DFT results

LuGe2TaO6 [Fm-3m] was studied in MACE-MPA-0 (machine-learned potential), where its average volume per atom equals 14.0 Å³/atom.

In the lab, unstrained SnO2 (P42/mnm) shows a volume of 11.91 Å³/atom (diffraction). rutile SnO2 [P42/mnm] (+2% biaxial strain in the (001) plane) was studied in rigid-ion Morse (force field), where its average volume per atom equals 12.3 Å³/atom.

PbTi2SnO6 [P4/mmm] was studied in DFT-PBE, where its average volume per atom equals 12.4 Å³/atom.

Measurements on unstrained Pb2SiSe4 (P21/c) find a volume of 27.97 Å³/atom (diffraction). Within DFT-PBEsol, Pb2SiSe4 [P21/c] (+1.5% biaxial strain in the (001) plane) is found to have an average volume per atom of 28.3 Å³/atom.